First-principles data

HISS predicts that cubic LuH2 (+4.5% shear strain between [001] and [110]) (remark: without LO-TO splitting) has a highest Γ-point phonon frequency of 1268 cm^-1. When unstrained LuH2 (Fm-3m) is measured, the highest zone-centre phonon is 1200 cm⁻¹ (powder, Raman spectroscopy).